WC predicts that cubic PbSnO<sub>3</sub> [#221] (at a pressure of 5 GPa) has a volume of 13.5 A^3/atom. Experimentally, PbSnO3 (Fd-3m) at ambient pressure has a volume of 15.39 Å³/atom (diffraction). PBE predicts that cubic Li<sub>2</sub>TaNbO<sub>6</sub> [#225] has a volume of 12.4 A^3/atom. HSE06@PBE predicts that tetragonal GaAl<sub>2</sub>As<sub>3</sub> [#119] (uniaxial strain ε = +1% along [001]) has a theoretical VBM–CBM gap of 2.02 eV. optB88-vdW gives hexagonal TaNbTe<sub>4</sub> [#187] (+2% (0001) biaxial strain, out-of-plane dimension fixed) a theoretical VBM–CBM gap of 0.00 eV. PBEsol predicts that monoclinic ZrSi<sub>2</sub>O<sub>6</sub> [#5] has an average of the 4 shortest interatomic distances from the Zr site of 1.952 Å. LDA predicts that NiCuAl2 [P4/mmm] has a lowest optical phonon frequency at Γ (imaginary shown as negative) of 155.3 cm⁻¹. PBEsol gives tetragonal MoGeSi [#107] (+0.75% (001) biaxial strain) a strain energy per atom of 2.079 meV atom⁻¹ and a mean biaxial stress (tension positive) of 3.245 GPa. HSE06@PBE predicts that monoclinic SnGeSi<sub>2</sub>O<sub>8</sub> [#6] (+2% (001) biaxial strain) has a theoretical VBM–CBM gap of 3.95 eV. PBEsol gives a nanosheet of CuNiO<sub>4</sub> (+3% in-plane biaxial strain) a magnetic moment of 0.14 Bohr magnetons per atom. MACE-MPA-0 (machine-learned potential) gives Mg2HgZnTe4 [R3m] a volume of 33.9 A^3/atom. PET-OMat-S (machine-learned potential) predicts that tetragonal HfSi<sub>5</sub>N<sub>8</sub> [#82] has a lowest optical phonon frequency at Γ (imaginary shown as negative) of 86.37 cm⁻¹. PBEsol gives NiO [P42/mmc] a lowest optical phonon frequency at Γ (imaginary shown as negative) of 216.1 cm⁻¹.